r2SCAN and HSE06 gives EuH2 (Pnma) a low-frequency dielectric constant of 10. r2SCAN and r2SCAN+rVV10 gives Rb2ZnCl4 (Pnma, #62) a low-frequency dielectric constant of 8. r²SCAN predicts that CaTi5O11 (Pnma, #62) has a low-frequency dielectric constant of 31. r2SCAN+U and HSE06 gives Ca3ZnCoO6 (C2/c) a low-frequency dielectric constant of 14. r²SCAN gives β-RuP4 a low-frequency dielectric constant of 19. r2SCAN+U and HSE06 predicts that rutile-type FeF2 has a low-frequency dielectric constant of 7. r²SCAN gives CsOH (Pnma, #62) a low-frequency dielectric constant of 12. r²SCAN gives Zn4BeS5 (I-4m2) a low-frequency dielectric constant of 8. r²SCAN gives Y4O4S3 (Amm2) a low-frequency dielectric constant of 17. Experiment gives YF3 (Pnma) a static permittivity of 9.723 (along b, 295 K, polarized infrared reflectance). r²SCAN gives YF3 (P-3c1, #165) a low-frequency dielectric constant of 14. r2SCAN and r2SCAN+rVV10 gives spinel Y2ZnSe4 a low-frequency dielectric constant of 15. r2SCAN+U and HSE06 predicts that Y2MnFeO6 (P21/c, #14) has a low-frequency dielectric constant of 22. r²SCAN predicts that beta-PtO2 (Pnnm, #58) has a low-frequency dielectric constant of 15. r2SCAN+U and HSE06 predicts that BaSr2Mn2Si4O14 (C2) has a low-frequency dielectric constant of 9. r2SCAN and r2SCAN+rVV10 predicts that Pb2PdBr6 (P21/c, #14) has a low-frequency dielectric constant of 26. r²SCAN predicts that SrInAsO (P63mc, #186) has a low-frequency dielectric constant of 13. In the lab, InP (F-43m) shows a static permittivity of 12.4 (cubic). r2SCAN and r2SCAN+rVV10 gives InP a low-frequency dielectric constant of 12. In experiments on MnMoO4 (C2/m), the static permittivity is 8.5 (ceramic, microwave frequency). r2SCAN+U and HSE06 predicts that wolframite-type MnMoO4 (P2/c, #13) has a low-frequency dielectric constant of 17. r²SCAN predicts that K2Ca4USi4O16 (P-1, #2) has a low-frequency dielectric constant of 9. r2SCAN and HSE06 gives Cu2V2O7 (P-1) a low-frequency dielectric constant of 10. r2SCAN and r2SCAN+rVV10 predicts that K3SmAs2S8 (C2/c) has a low-frequency dielectric constant of 9. r²SCAN gives KZnB3O6 (P-1, #2) a low-frequency dielectric constant of 5. r2SCAN and r2SCAN+rVV10 gives Ce(IO3)4 (P42/n) a low-frequency dielectric constant of 14. r²SCAN gives BaSc2Ge3O10 (P21/m, #11) a low-frequency dielectric constant of 12.